[r²SCAN] Ba2In2O5 [Pmm2]: calculated least direct gap = 1.93 eV [measured: Ba2In2O5 (Ima2): optical gap 2.94 eV (at an unstated temperature, by diffuse reflectance spectroscopy, on a polycrystal)]
[HSE06] triclinic CuFr₄Si₂O₇ [P1̄, No. 2]: calculated least direct gap = 3.76 eV, calculated band gap with spin-orbit coupling = 3.70 eV
[r²SCAN+U] Rb4CuCo2O7 [P-1]: calculated least direct gap = 1.67 eV
[HSE06] orthorhombic PdSm₂O₄ [Cmce, No. 64] (remark: 4f levels left out): calculated least direct gap = 1.77 eV
[HSE06] monoclinic Tl₄SiSe₄ [C2/c, No. 15]: calculated least direct gap = 1.97 eV, calculated band gap with spin-orbit coupling = 1.53 eV, calculated least direct gap with spin-orbit coupling = 1.75 eV [measured: Tl4SiSe4 (phase not stated): band gap 1.7 eV]
[HSE06] rhombohedral Li₂RbSbI₆ [R3̄, No. 148]: calculated least direct gap = 3.36 eV, calculated band gap with spin-orbit coupling = 2.95 eV, calculated least direct gap with spin-orbit coupling = 3.05 eV
[HSE06] monoclinic YLiKF₅ [P2₁/c, No. 14]: calculated least direct gap = 9.58 eV, calculated band gap with spin-orbit coupling = 9.56 eV
[HSE06] TlPuTe2 [R-3m]: calculated least direct gap = 2.02 eV
[HSE06] triclinic Fe₂AgI₂Br₆ [P1̄, No. 2]: calculated least direct gap = 1.10 eV, calculated band gap with spin-orbit coupling = 1.00 eV
[HSE06] CuC3H6S3I [P-1]: calculated least direct gap = 2.38 eV, calculated band gap with spin-orbit coupling = 2.05 eV, calculated least direct gap with spin-orbit coupling = 2.29 eV
[HSE06] SrLuCuSe3 [Cmcm]: calculated least direct gap = 2.18 eV, calculated band gap with spin-orbit coupling = 1.88 eV
[HSE06] rhombohedral TaScNi₂O₆ [R3, No. 146]: calculated least direct gap = 4.93 eV, calculated band gap with spin-orbit coupling = 4.66 eV